Computed values

[GGA-PBEsol] LiTaRuPb (No. 216): mean electron effective mass = 0.48 electron masses
[TM] AlSb (No. 194): volume = 22.6 Å³ per atom [experiment: AlSb (F-43m): volume = 28.86 Å³/atom (diffraction)]
[GGA-PBEsol] NiPtAg2O4 (P2/m), -3% uniaxial strain along [010]: lowest optical phonon at the zone centre (negative if imaginary) = 10.97 cm⁻¹
[GGA-PBEsol] Rb3TlCl4 (No. 139), -1.5% (100) biaxial strain: volume = 33.2 Å³ per atom
[B1WC] CaAl2Te4 (No. 97): theoretical smallest direct gap = 2.295 eV
[r2SCAN0] ordered Hg0.25Zn0.75O (No. 115): theoretical smallest direct gap = 1.929 eV
[r²SCAN] InSbSe2 (No. 166): lattice constant a = 4.200 Å, lattice constant c = 21.40 Å, density = 6.012 g/cm³, mean distance to the nearest neighbour = 2.969 Å
[r²SCAN] Sn3C (No. 44): volume = 26.1 Å³ per atom
[GGA-PBEsol] ZrPt6Al (No. 123): density of states within about 0.2 eV of the Fermi level = 0.500 states/eV per atom, shear modulus (Hill average) = 100.2 GPa, Young's modulus (Hill average) = 265.1 GPa, elastic constant C11 = 345.2 GPa, elastic constant C12 = 199.7 GPa, elastic constant C13 = 202.0 GPa
[optB88-vdW] Li2AgSn (No. 216): density of states within about 0.2 eV of the Fermi level = 0.274 states/eV per atom, mean Fermi velocity = 9.937 10⁵ m/s, Drude plasma energy (mean over directions) = 6.348 eV, resistivity times mean free path, ρλ (mean over directions) = 12.45 10⁻¹⁶ Ω m²
[evGW@r2SCAN] wurtzite BP (P63mc), +2% uniaxial strain along [11-20]: theoretical band gap = 1.71 eV [experiment: unstrained BP (F-43m): band gap = 2.0 eV (298 K)]
[r²SCAN] Zr2VB4 (No. 71), +1.2% (001) biaxial strain: longest distance from B to its first shell of neighbours = 1.793 Å, strain normal to the (001) plane = -0.946 %